Calculated properties

CdIn₄LuNi [P4/mmm]; r2SCAN; ρph(300 K) along the most conductive axis: 9.91 μΩ cm; resistivity anisotropy ρ_max/ρ_min: 1.90; phonon-limited resistivity at 77 K from the Ziman formula (r2SCAN): 2.32 μΩ cm; phonon-limited (1/ρ)(dρ/dT) at room temperature from r2SCAN: 0.35 % per K; Drude relaxation time at room temperature (r2SCAN): 15.5 fs; intraband plasma energy at the r2SCAN level: 5.17 eV
NaOH [R3m]; r2SCAN; mean atomic volume: 11.4 Å^3/atom; vs lab value: NaOH (P21/m): volume 10.98 Å³/atom (diffraction)
BiTeI (bismuth telluroiodide) [F4̄3m]; r2SCAN+rVV10; magnetic moment: 0.00 μB/atom
BiSb₂ [P3̄m1]; r2SCAN+rVV10; magnetic moment: 0.00 μB/atom
Ga₆S₇ [P3̄m1]; a fit to the RPA's screening (on r2SCAN's bands); reciprocal screening length: 1.23 Å⁻¹
AlRu₂TcY₂ [C2/m]; PBEsol; magnetic moment: 0.00 μB/atom
ZrSe3 [P21/m]; r2SCAN+rVV10; mean atomic volume: 24.1 Å^3/atom; vs lab value: volume 23.89 Å³/atom (diffraction)
filled skutterudite Ge₁₂Pt₄Sr; PBEsol, quasi-harmonic to first order; average linear thermal expansion coefficient from 300 to 1000 K calculated with PBEsol: 9.8 ×10⁻⁶ K⁻¹; orientationally averaged linear TEC α at room temperature (GGA-PBEsol): 9.3 ×10⁻⁶ K⁻¹; Grüneisen γ (PBEsol, 300 K): 1.45; thermal pressure coefficient αK_T at room temperature (PBEsol): 3.06 MPa/K
FO₃Ti₂ [P4/mmm]; r2SCAN+rVV10, for the best-conducting or the mean polarisation; lowest plasmon energy ħω_p (highest-conductivity or averaged polarization): 2.13 eV
tetragonal indium monotelluride; r2SCAN+rVV10; crystal density: 6.28 g cm⁻³; decomposition energy (negative if stable): 67 meV/atom; E_coh: 2.95 eV/atom; vs lab value: density 6.29 g/cm³ (tetragonal)
As₅InSi₂Zn₂ [C222₁]; r2SCAN+rVV10 with independent particles and HSE06's gap, where absorption reaches 1 per μm; photon energy at α = 1 × 10⁴ cm⁻¹: 1.78 eV
GeO₄Ti [I4₁md]; r2SCAN; ε∞: 5.57; lowest optical phonon frequency at Γ: 59 1/cm; maximum phonon frequency ω_max at Γ (with NAC): 834 1/cm